According to HSE06, V3Si2 in P4/mbm has an energy of formation of -0.6 eV/atom.

According to r2SCAN, TiNbGaC in P6_3mc, no. 186 has a lattice constant a of 3.085 Å, a lattice constant c of 13.55 Å, a density of 6.617 g/cm³ and a mean distance to the nearest neighbour of 2.301 Å.

According to r2SCAN+D3(BJ), AlPSe3 in C2/m, no. 12 has a shear modulus (Hill average) of 11.68 GPa, a Young's modulus (Hill average) of 29.85 GPa and a Poisson's ratio (Hill average) of 0.278.

At the PBEsol level, ScAl2Ga2N5 in R3m, no. 160 shows a theoretical band gap of 2.5 eV.

At the r2SCAN+D4 level, BiSeO in I4/mmm shows a theoretical band gap of 0.7 eV.

According to WC, KN3 (potassium azide) in P4/mmm, no. 123 has a theoretical band gap of 3.6 eV.

According to SCAN+rVV10, AuTeH in P-1, no. 2 has a theoretical band gap of 0.0 eV.

At the r2SCAN level, Nb2Os in P-3m1, no. 164 (remark: without LO-TO splitting) shows a top optical phonon of 251 cm-1.

According to optB88-vdW, SrRu2O6 in P-31m, no. 162 (+2.25% [1-100]/[0001] shear strain) (remark: doubtful: the differences between the cells may be largely numerical noise or rounding; without LO-TO splitting) has a top optical phonon of 637 cm-1. As measured, unstrained SrRu2O6 (layered hexagonal, Ru honeycomb, P-31m) has a highest zone-centre phonon of 632.5 cm⁻¹ (powder, 300 K, polarized Raman).

According to PBEsol, Ag2HgSnSTe3 in Cm has a lowest optical phonon at the zone centre (negative if imaginary) of 22.60 cm⁻¹.

According to Tersoff (force field), Ge3Si7 in Imm2 (+1% uniaxial strain along [010], other dimensions held) (remark: without LO-TO splitting) has a top optical phonon of 518 cm-1. Measurements on Ge3Si7 (alloy, Fd-3m) find a highest zone-centre phonon of 499 cm⁻¹ (film, Raman).

According to MACE-MPA-0 (machine-learned potential), Ni2HfGe2 in I4/mmm, no. 139 has an energy of formation of -0.5 eV/atom.